## Lu2YBiO6 (R3)
MACE-MPA-0+D3(BJ) (machine-learned potential) results
lowest zone-center optical phonon frequency (negative if imaginary): 104.3 cm⁻¹

## L12 MnNi3 (Pm-3m), [001] axis strained uniaxially by +1%
HSE06 results
lowest zone-center optical phonon frequency (negative if imaginary): 203.6 cm⁻¹

## ZrGeO4 (I-4m2)
PET-OMat-S+D3(BJ) (machine-learned potential) results
remark: without LO-TO splitting
ω_max(Γ): 711 cm⁻¹
measured: ZrGeO4 (I41/a): highest zone-centre phonon 802 cm⁻¹ (powder, Raman spectroscopy)

## BeCu2GeSe4 (I-42m)
BLYP results
calculated energy gap: 0.00 eV

## Y2Ru2Zn (Immm)
HSEsol results
calculated energy gap: 0.00 eV

## Pb3Ge2HgTe6 (C2/m)
HSEsol results
calculated energy gap: 0.00 eV

## Mo6PtAl (Pm-3)
PET-OMAD-S (machine-learned potential) results
remark: without LO-TO splitting
ω_max(Γ): 344 cm⁻¹

## ZrPdSn (P6_3/mmc)
LDA results
formation energy from the elements: -0.77 eV/atom

## paramontroseite VO2 (Pnma)
SevenNet-0 (machine-learned potential) results
remark: doubtful: it relaxed to a cell whose proportions differ from the given one's by over 8%
lowest zone-center optical phonon frequency (negative if imaginary): 50.07 cm⁻¹

## BeZn3Te4 (P3m1)
r²SCAN results
ρ_calc: 5.479 g/cm^3
mean nearest-neighbor separation: 2.573 Å
a-axis length: 4.232 Å
cell parameter along the c axis: 13.98 Å
average distance from the Zn site to its 4 nearest neighbors: 2.626 Å

## YAgPb2S4 (P2/m)
r²SCAN+rVV10+SOC results
calculated energy gap: 0.96 eV

## SrSnHgO2I2 (Cm)
GGA-PBEsol results
remark: doubtful
electron effective mass m*: 0.57 m0